Simulation summary

PBEsol predicts that fluorite CaF<sub>2</sub> (remark: without LO-TO splitting) has a highest phonon wavenumber at q = 0 (without LO–TO splitting) of 319 cm⁻¹. Experiment gives CaF2 (Fm-3m) a highest zone-centre phonon of 320 cm⁻¹ (fluorite, Raman spectroscopy). r2SCAN predicts that SiTi [Cmmm] (remark: without LO-TO splitting) has a highest phonon wavenumber at q = 0 (without LO–TO splitting) of 367 cm⁻¹.